With r2SCAN, we obtain for VCrGaN [Pnma] a total magnetic moment per atom of 0.00 μB/atom.
Calculations on MgGa6GeAs8 [F-43m] with r2SCAN yield a total magnetic moment per atom of 0.00 μB/atom.
Calculations on the (001) surface of FeCoP [Pnma] with r2SCAN yield a work function φ of 4.48 eV.
When Ag2S (P21/c) is measured, the volume is 18.93 Å³/atom (diffraction). Calculations on Ag₂S [Cmcm] with r2SCAN yield a volume of 20.4 Å^3/atom.
With HSE06, we obtain for HoOBr [R3̄m] (remark: 4f levels left out) a calculated band-gap energy of 4.89 eV.
Calculations on SrCu₃SbO₅ [P1] with r2SCAN yield an E_f of -1.46 eV per atom.
With r2SCAN, we obtain for Cs2Au2CdBi2 [I4/mmm] an E_f of -0.27 eV per atom.
As measured, GaSe (R3m) has a band gap of 2.1 eV (Photoluminescence). With HSE06, we obtain for γ-GaSe [R3m] a calculated band-gap energy of 1.84 eV.